Calculated properties

r²SCAN gives SnSe (F-43m) a formation energy of -0.12 eV per atom. When SnSe (Pnma) is measured, the formation enthalpy is -89.96 kJ/mol.
PET-MAD-S 1.6 (machine-learned potential) gives ScGaAl$_{2}$N$_{4}$ (Pm) a formation energy of -1.41 eV per atom.
PBEsol gives γ-Ge3N4 (Fd-3m) (remark: doubtful: it includes the strain energy of another functional's geometry) a formation energy of -0.13 eV per atom. Measurements on Ge3N4 (phase not stated) find a formation enthalpy of -61.9 kJ/mol (298 K).
r²SCAN predicts that LuSc$_{2}$AlN$_{4}$ (I-4m2) has a formation energy of -1.83 eV per atom.
r²SCAN gives yttrium orthoaluminate (R3m) a formation energy of -3.59 eV per atom. Experimentally, YAlO3 (perovskite, Pnma) has a formation enthalpy of -1813.4 kJ/mol (298 K).
r²SCAN gives Ni$_{3}$Cu$_{3}$Sn$_{2}$ (Pm) a formation energy of -0.05 eV per atom.
rSCAN predicts that Ag3CuSn2 (Immm) (remark: doubtful: it includes the strain energy of another functional's geometry) has a formation energy of 0.10 eV per atom.
PBE predicts that La$_{2}$CoNiBi (Pbam) has a formation energy of -0.44 eV per atom.
LDA gives YFeTe3 (Pm-3m) (remark: doubtful) a formation energy of -0.17 eV per atom.
PET-OMAD-S (machine-learned potential) gives Cd$_{4}$Sn$_{2}$S$_{4}$TeSe (Amm2) a formation energy of -0.44 eV per atom.
SevenNet-0 (machine-learned potential) gives MgSn$_{2}$O$_{4}$ (Imma) a formation energy of -1.77 eV per atom.
r²SCAN gives Co$_{2}$Ni$_{2}$GeSi$_{3}$ (Pm) (remark: doubtful: it includes the strain energy of another functional's geometry) a formation energy of -0.38 eV per atom.